Computed values

[r²SCAN] trigonal In6MgK2 (space group P-3m1): theoretical E_gap = 0.0 eV
[r²SCAN] orthorhombic SnTiSb (space group Fmmm): formation energy from the elements = -0.3 eV/atom
[a learned potential, quasi-harmonic to first order, on a structure that the potential relaxed and DFT didn't] orthorhombic Al9Os3Y2 (space group Cmcm): α_L (directional avg., 300 K, ML potential) = 8.4 ppm/K, mean linear thermal expansion coefficient from 300 to 1000 K predicted by a machine-learning potential = 9.1 ppm/K, MLIP-predicted mode-averaged Gruneisen parameter at room temperature = 1.48, constant-volume temperature derivative of pressure at room temperature from a machine-learned force field = 3.27 MPa/K, a-axis CTE at room temperature (MLIP) = 9.2 ppm/K, MLIP-predicted axial thermal expansion coefficient α_b at room temperature = 12.4 ppm/K
[r2SCAN+rVV10] monoclinic Cr4Se5Br2 (space group C2/m): theoretical density = 5.25 g cm⁻³, atomisation energy per atom = 3.71 eV/atom
[DD-r2SCANH with spin-orbit coupling] cubic lanthanum oxide fluoride (space group F-43m): theoretical E_gap = 7.9 eV
[HSE06] monoclinic InCuSi4As4 (space group P2/c): formation energy from the elements = -0.1 eV/atom
[r²SCAN] Cs2AgGeCl5 (space group Ima2): average electron effective mass = 0.84 m_e
[r2SCAN+rVV10] rhombohedral Au2Ca2Ba3Te2 (space group R-3m), species: O2: energy liberated on incorporation of O2 = 12.86 eV per molecule, relative mass taken up as O2 in the first step = 0.7 %
[r²SCAN] tetragonal BeHfAs (space group P4/nmm): formation energy from the elements = -0.4 eV/atom
[HSE06] trigonal PbGeTeO6 (space group P312): theoretical E_gap = 3.7 eV
[HSE06] Li8N2Te (space group I41md): volume per atom = 12 A^3/atom
[a thermal average over PBEsol's bands (fitted to HSE06's)] hexagonal lanthanum sesquioxide (space group P-3m1), carriers: both: electron conductivity mass m*_c from the HSE06 band structure = 1.267 m_e
[HSE06] rhombohedral GaBiO3 (space group R3c): theoretical E_gap = 4.3 eV
[r2SCAN+rVV10] PdBi2 (space group P-3m1): net magnetic moment μ = 0.0 Bohr magnetons per atom
[HSE06] orthorhombic Ni2NaK3Se4 (space group Pmm2): theoretical E_gap = 1.8 eV
[r2SCAN+rVV10] high-temperature monoclinic bismuth orthophosphate: theoretical density = 6.34 g cm⁻³, energy relative to the most stable decomposition products = 10 meV/atom, atomisation energy per atom = 5.06 eV/atom [measured: density = 6.323 g/cm³]
[r2SCAN with independent particles and HSE06's gap] tetragonal Ta3Ca4NaS12 (space group I-42d): ion-clamped dielectric constant within the independent-particle approximation (IPA) = 4.95, Abbe number = 10.8, spread in the absorption edge across light polarizations = 0.07 eV, photovoltaic efficiency limit for an absorber thickness of 500 nm = 2.1 %, α at λ = 589 nm = 0.00 per μm
[r2SCAN, quasi-harmonic to first order] AlB2-type Ga2Dy: mean linear thermal expansion coefficient at room temperature from r2SCAN = 12.7 ppm/K, average linear thermal expansion coefficient from 300 to 1000 K calculated with r2SCAN = 13.1 ppm/K, mode-averaged Grüneisen parameter at room temperature calculated with the r²SCAN functional = 1.57, r2SCAN thermal pressure coefficient at room temperature = 3.05 MPa/K
[r2SCAN, averaged at 300 K] rhombohedral HgMgO2 (space group R-3m): ⟨m_h*⟩ = 2.12 m_e
[DD-r2SCANH with spin-orbit coupling] tetragonal CsHI2 (space group I4/mcm): theoretical E_gap = 5.6 eV
[HSE06] tetragonal K3VO4 (tripotassium orthovanadate) (space group I-42m): theoretical smallest valence-to-conduction band separation at the same k-point = 5.52 eV
[HSE06] Ba2LaTaO6 (space group R-3): volume per atom = 16 A^3/atom
[r2SCAN+rVV10] HfOBr (space group P4/nmm): volume per atom = 18 A^3/atom
[r²SCAN] cubic caesium lithium molybdate: theoretical smallest valence-to-conduction band separation at the same k-point = 5.06 eV [measured: optical gap = 4.2 eV (single crystal, optical absorption edge)]